| Crystal | Symmetry | Functional | Result | observed |
|---|---|---|---|---|
| rubidium tetrafluoroberyllate | Pnma | r2SCAN | average volume per atom 16 Å^3/atom | volume = 16.21 Å³/atom (diffraction) |
| VCoRhGa | F-43m | r2SCAN | site-resolved magnetic moment (V) 0.42 μB; site-resolved magnetic moment (Co) 1.57 μB; site-resolved magnetic moment (Rh) 0.13 μB | - |